Calculated properties

Ba₃Lu₂S₆ [No. 139] | MACE-MPA-0 (machine-learned potential) (remark: without LO-TO splitting) | highest phonon wavenumber at q = 0 (without LO–TO splitting) 353 cm⁻¹
CaSn2 [P-3m1] | DFT (PBEsol) (remark: without LO-TO splitting) | highest phonon wavenumber at q = 0 (without LO–TO splitting) 159 cm⁻¹
Mg₃N₂ [No. 194], (0001)-plane biaxial strain: +1% | DFT (PBEsol) (remark: without LO-TO splitting) | highest phonon wavenumber at q = 0 (without LO–TO splitting) 679 cm⁻¹
MgGeAs2 [Pna21] | DFT (PBEsol) (remark: without LO-TO splitting) | highest phonon wavenumber at q = 0 (without LO–TO splitting) 289 cm⁻¹
F₆Li₂MoNa [No. 148], [0001] axis strained by +3%, remaining dimensions unchanged | r2SCAN meta-GGA (remark: without LO-TO splitting) | highest phonon wavenumber at q = 0 (without LO–TO splitting) 519 cm⁻¹
Nb₁₁Os [No. 71], at 12 GPa | r2SCAN meta-GGA (remark: without LO-TO splitting) | highest phonon wavenumber at q = 0 (without LO–TO splitting) 260 cm⁻¹
As₂NiSrTi [No. 119] | HSE06 hybrid DFT (remark: without LO-TO splitting) | highest phonon wavenumber at q = 0 (without LO–TO splitting) 318 cm⁻¹
Al₂EuNiZn [No. 107] | r2SCAN meta-GGA (remark: without LO-TO splitting) | highest phonon wavenumber at q = 0 (without LO–TO splitting) 307 cm⁻¹
Al₅InN₆ [No. 156] | r2SCAN meta-GGA (remark: without LO-TO splitting) | highest phonon wavenumber at q = 0 (without LO–TO splitting) 868 cm⁻¹
GaSSe₂TeYZn [No. 1] | r2SCAN meta-GGA (remark: doubtful: it relaxed to a cell whose proportions differ from the given one's by over 8%; without LO-TO splitting) | highest phonon wavenumber at q = 0 (without LO–TO splitting) 329 cm⁻¹
IrNb₅ [No. 65] | DFT (PBEsol) (remark: without LO-TO splitting) | highest phonon wavenumber at q = 0 (without LO–TO splitting) 256 cm⁻¹
CuFrNaPo₂ [No. 119] | r2SCAN meta-GGA (remark: without LO-TO splitting) | highest phonon wavenumber at q = 0 (without LO–TO splitting) 220 cm⁻¹
GaIn₂N₃ [No. 164] | DFT (PBEsol) (remark: without LO-TO splitting) | highest phonon wavenumber at q = 0 (without LO–TO splitting) 558 cm⁻¹
ZrTa2MoSi2 [Cm] | MACE-MPA-0 (machine-learned potential) (remark: without LO-TO splitting) | highest phonon wavenumber at q = 0 (without LO–TO splitting) 309 cm⁻¹
ScZr2Al [P4/mmm] | PET-OMAD-S (machine-learned potential) (remark: without LO-TO splitting) | highest phonon wavenumber at q = 0 (without LO–TO splitting) 288 cm⁻¹
ordered Mg₀.₅Zn₀.₅Zr₂ [No. 123] | HSE06 hybrid DFT (remark: without LO-TO splitting) | highest phonon wavenumber at q = 0 (without LO–TO splitting) 226 cm⁻¹
HLuSeTe [No. 6] | PET-MAD-S 1.6+D3(BJ) (machine-learned potential) (remark: without LO-TO splitting) | highest phonon wavenumber at q = 0 (without LO–TO splitting) 2374 cm⁻¹
LuMo5 [P4/mmm] | r2SCAN meta-GGA (remark: without LO-TO splitting) | highest phonon wavenumber at q = 0 (without LO–TO splitting) 264 cm⁻¹
ordered Hf₀.₅Zr₀.₅CoAs [No. 115] | BEEF-vdW (remark: without LO-TO splitting) | highest phonon wavenumber at q = 0 (without LO–TO splitting) 262 cm⁻¹
Hg₂MgTe₃ [No. 36] | MACE-MPA-0 (machine-learned potential) (remark: without LO-TO splitting) | highest phonon wavenumber at q = 0 (without LO–TO splitting) 225 cm⁻¹
ordered Cd₀.₇₅Zn₀.₂₅S₀.₅Se₀.₅ [No. 160] | HSE06 hybrid DFT (remark: without LO-TO splitting) | highest phonon wavenumber at q = 0 (without LO–TO splitting) 314 cm⁻¹
open-framework Si (Si24) | r2SCAN meta-GGA (remark: without LO-TO splitting) | highest phonon wavenumber at q = 0 (without LO–TO splitting) 536 cm⁻¹; vs expt.: Si (diamond cubic, Fd-3m): highest zone-centre phonon = 520 cm⁻¹ (single crystal, micro-Raman)
BaCaS2 [P63/mmc] | r2SCAN meta-GGA (remark: without LO-TO splitting) | highest phonon wavenumber at q = 0 (without LO–TO splitting) 312 cm⁻¹
AuCuRb₂Se₂ [No. 12] | r2SCAN meta-GGA (remark: without LO-TO splitting) | highest phonon wavenumber at q = 0 (without LO–TO splitting) 309 cm⁻¹